Calculated properties

Within r2SCAN meta-GGA, Pb2SnNbO6 (space group R3m) is found to have a computed band gap of 0.00 eV.

Within r2SCAN meta-GGA, strontium orthostannate (space group Cmce) (external pressure of 2.5 GPa) (remark: without LO-TO splitting) is found to have a top optical phonon of 792 cm-1.

Ge3Si2 (space group R-3m) (+4.5% biaxial strain in the (0001) plane) was studied in Tersoff (force field), where its lowest optical phonon at the zone centre (negative if imaginary) equals 63.70 cm⁻¹.

wurtzite ZnSe (space group P63mc) (+0.5% uniaxial strain along [11-20]) was studied in DFT (PBEsol), where its energy relative to the unstrained cell equals 0.102 meV/atom and its uniaxial stress, positive in tension equals 0.386 GPa.

Within DFT (PBEsol), MgHgZn2Se4 (space group P-4m2) (remark: doubtful) is found to have a mean electronic relative permittivity of 7.913 and a long-wavelength refractive index (mean over directions) of 2.813.

Al₄AgZnAu₄Sr₂ (space group C2/m) was studied in PET-OMat-S (machine-learned potential), where its bulk modulus equals 64 GPa.

Al₃NiTa₂ (space group P6₃/mmc) was studied in DFT (PBEsol), where its phonon-limited resistivity at 300 K equals 16.8 μΩ cm.

AgBSe₂ (space group Cc) was studied in r2SCAN meta-GGA, where its mean electron mass equals 0.64 m_e.

BAl₃N₃P (space group Amm2) was studied in r2SCAN meta-GGA, where its energy of formation equals -1.05 eV/atom.

Within PET-OMat-S (machine-learned potential), SnGe₂SiSe₈ (space group P4̄) is found to have a shear modulus (Hill average) of 9.19 GPa, a Young's modulus (Hill average) of 22.52 GPa, an elastic constant C11 of 25.89 GPa, an elastic constant C12 of -0.61 GPa, an elastic constant C13 of 14.06 GPa and an elastic constant C33 of 26.71 GPa.

W₃Ta (space group P4/mmm) was studied in r2SCAN meta-GGA, where its energy of formation equals -0.09 eV/atom.

Within HSE06 hybrid DFT, AlGaB₂P₄ (space group Pm) is found to have a lattice constant a of 6.091 Å, a lattice constant b of 3.521 Å, a lattice constant c of 6.253 Å, a density of 3.171 g/cm³, a mean distance to the nearest neighbour of 2.076 Å and a β of the conventional cell of 108.9 °.

AlBa₂AsO₆ (space group Fm3̄m) was studied in GW (G₀W₀@HSE06), where its computed band gap equals 3.26 eV.

Within HSE06 hybrid DFT, beta-silicon nitride is found to have a computed band gap of 5.79 eV. Experimentally, Si3N4 (amorphous) has a band gap of 5.0 eV (298 K).

Within DFT (PBEsol), sodium nickel oxide (space group P2₁/c) is found to have an energy of formation of -1.16 eV/atom.

Within DFT (PBEsol), Zr₃C₂ (space group P3̄m1) (+1.5% biaxial strain in (112̄0), no Poisson relaxation) is found to have a lowest optical phonon at the zone centre (negative if imaginary) of 119.3 cm⁻¹.

Within r2SCAN meta-GGA, NbCu₃SeTe₃ (space group R3m) is found to have a volume of 25.6 Å³/atom.

AgAuPtY (space group I4̄m2) (uniaxial strain ε = +0.5% along [001]) was studied in r2SCAN meta-GGA (remark: without LO-TO splitting), where its top optical phonon equals 186 cm-1.

Within rVV10, tantalum diselenide (space group R3̄m) (ε = -2.25% along [112̄0], all other strain components zero) is found to have a density of states within about 0.2 eV of the Fermi level of 0.559 states/eV per atom, a mean Fermi velocity of 4.924 10⁵ m/s, an energy relative to the unstrained cell of 4.382 meV/atom and a uniaxial stress, positive in tension of -2.777 GPa.

CdSbO₂F (space group P2₁/m) was studied in HSE06+D3(BJ), where its volume equals 15.1 Å³/atom.

Within PBE0-1/3, AlGaSSe₂ (space group Cc) is found to have an elastic Debye temperature of 277.2 K.

Within r2SCAN meta-GGA, pyrite-type magnesium peroxide (uniaxial strain ε = +1.5% along [001]) (remark: without LO-TO splitting) is found to have a top optical phonon of 904 cm-1.

Within PET-OMat-S (machine-learned potential), C49 zirconium disilicide (external pressure of 12 GPa) is found to have a volume of 15.5 Å³/atom. Experimentally, ZrSi2 (Cmcm) at ambient pressure has a volume of 16.79 Å³/atom (diffraction).

Within DFT-LDA, cesium silver bismuth chloride double perovskite (space group Fm3̄m) (-2.4% biaxial strain in (001), no Poisson relaxation) is found to have a computed smallest direct gap of 2.509 eV.